Calculated properties

formula; space group; case; functional; remark; result; experiment
ZrVSe2Te2; -; two-dimensional (2D) nanosheet; DFT-LDA; doubtful; magnetization M 0.13 μ_B/atom; -
In2TeSe; -; two-dimensional (2D) nanosheet, biaxial strain ε_∥ = +1%; GGA-PBE; doubtful; ionization energy 5.46 eV; -
BiSbTe3; -; two-dimensional (2D) nanosheet, biaxial strain ε_∥ = +1%; PET-MAD-S 1.6 (machine-learned potential); -; "ΔE vs. the undeformed cell 1.234 meV atom⁻¹; average in-plane stress σ_2D (+ tensile, − compressive) 0.601 N/m"; -
Al4P2BiSb; Pmm2; +2.4% uniaxial strain along [010], other dimensions held; MACE-MPA-0 (machine-learned potential); without LO-TO splitting; highest-frequency Γ mode without LO–TO splitting 346 cm⁻¹; -
WSnS4; P-6m2, no. 187; ε_biax = -2.4% in the (0001) plane; PBE+D3(BJ); -; average volume per atom 18.7 Å³/atom; -
ScAlN2; R3m, no. 160; ε_biax = +1.5% in the (10-10) plane; mBJ; doubtful: the k-points may have missed a band edge, or a crossing of bands; directional harmonic mean hole mass ⟨1/m_h*⟩⁻¹ 2.463 m_0; -
MnSnSe3; R3, no. 146; ε = +2% along [0001], all other strain components zero; GGA-PBEsol; -; "D(E) averaged from about 0.2 eV below to about 0.2 eV above E_F 0.408 states/eV per atom; spin polarisation near the Fermi level 8.98 %; highest spin magnetic moment among all atomic sites 3.932 Bohr magnetons"; -
Co3RhAl4; Im-3m, no. 229; lattice parameters set to Ru3RhAl4 values; r²SCAN; -; magnetization M 0.18 μ_B/atom; -
TiMnB3C; Pbam, no. 55; -; GGA-PBE; -; enthalpy of formation -0.41 eV/atom; -
MoNiCu; P3m1; -; EAM (force field); -; "elastic constant C11 119.5 GPa; elastic constant C12 64.47 GPa; elastic constant C13 54.83 GPa; elastic constant C33 169.1 GPa; elastic constant C44 23.23 GPa"; -
Na3ScI6; Fm-3m, no. 225; at p = 1.5 GPa; GGA-PBE; -; "lattice parameter along the a axis 11.59 angstrom; ρ_calc 3.732 g/cm3; average nearest-neighbour interatomic distance 3.097 angstrom; shortest Na–X distance (X in the first shell) 2.967 angstrom; maximum first-shell Na–neighbour separation r_max 4.099 angstrom; relative volume change -8.354 %"; -
PtNi3Al4; P4/mmm; -; GGA-PBEsol; -; average volume per atom 12.4 Å³/atom; -
Li2Fe2B2O7; P-31c, no. 163; -; PBE+U; -; average volume per atom 11.6 Å³/atom; -
Sr2HfNbO6; P4/mmm, no. 123; at p = 9 GPa; r²SCAN+D3(BJ)-ATM; -; average volume per atom 12.9 Å³/atom; -
1T-PtSe2; P-3m1; +1.2% uniaxial strain along [1-100]; DFT-LDA; -; average volume per atom 20.1 Å³/atom; unstrained PtSe2 (P-3m1): volume 20.18 Å³/atom (diffraction)
Al4SbAs3; Pmm2, no. 25; -; GFN1-xTB (tight binding); -; softest optical mode frequency at q = 0 (negative if unstable) -26.13 cm⁻¹; -
PtCo2Ni; P3m1, no. 156; -2.4% strain applied along the [1-100] axis; GGA-PBE; -; magnetization M 1.10 μ_B/atom; -
Ag2Cl; P-3m1, no. 164; -; GGA-PBE; -; average volume per atom 20.0 Å³/atom; -
HfTaMoC3; P-3m1, no. 164; -0.75% strain applied along the [11-20] axis; WC; -; D(E) averaged from about 0.4 eV below to about 0.4 eV above E_F 0.352 states/eV per atom; -
YAl3O6; R3, no. 146; lattice parameters set to YGa3O6 values; r²SCAN+D3(BJ); -; calculated lowest direct bandgap 5.260 eV; -
Ca6As2Cl3Br3; Pmmm, no. 47; -4.5% (001) biaxial strain, out-of-plane dimension fixed; GGA-PBEsol; -; calculated lowest direct bandgap 1.266 eV; -
VFeC; P3m1; at 8 GPa; GGA-PBEsol; -; relative volume change -3.149 %; -
PZT 50/50 (Pb2ZrTiO6); R3m, no. 160; ε_biax = +0.5% in the (0001) plane; HSE03; -; calculated band gap 3.88 eV; -
Pt2Al3; P-3m1, no. 164; -; SevenNet-0 (machine-learned potential); -; average volume per atom 16.3 Å³/atom; -
WNbS2Te2; -; two-dimensional (2D) nanosheet; GGA-PBEsol; doubtful; work function φ 4.85 eV; -
ZrTiSi2; P21/m; -; GGA-PBEsol; -; average volume per atom 16.0 Å³/atom; -
PdMoS4; Imma, no. 74; -; GGA-PBEsol; -; "ρ_calc 4.797 g/cm3; average nearest-neighbour interatomic distance 2.386 angstrom; lattice parameter along the a axis 6.451 angstrom; lattice parameter b 7.212 angstrom; cell length c 9.838 angstrom; average distance from the Pd site to its 6 nearest neighbors 2.401 angstrom"; -
cristobalite-type germanium dioxide; P41212, no. 92; ε_biax = +1.2% in the (001) plane; PBE+D3(BJ); -; "ΔE vs. the undeformed cell 0.492 meV atom⁻¹; mean in-plane stress σ_∥ (positive = tensile) 0.504 GPa"; -
SnBi2Se2S; Imm2, no. 44; +1% strain applied along the [010] axis; GGA-PBE; -; "maximum first-shell Sn–neighbour separation r_max 3.110 angstrom; mean transverse normal strain -0.170 %"; -
CoNi3Cu2Sn2; Pm, no. 6; -; MACE-MPA-0 (machine-learned potential); -; "polycrystalline shear modulus in the Voigt-Reuss-Hill approximation 50.88 GPa; VRH Young's modulus 136.8 GPa; Hill-averaged Poisson ratio 0.344; polycrystalline longitudinal elastic wave velocity v_l 4.777 km/s; transverse sound velocity v_t of the polycrystalline aggregate 2.331 km/s; elastic Debye temperature θ_D 329.1 K"; -
GeSiN2O; P21, no. 4; ε_biax = -0.75% in the (100) plane; HSE06@PBE; -; calculated lowest direct bandgap 5.271 eV; -
CdZn3S2Te2; P-4m2, no. 115; ε_biax = -1.6% in the (001) plane; GGA-PBE; -; electron effective mass m* 0.09 m_0; -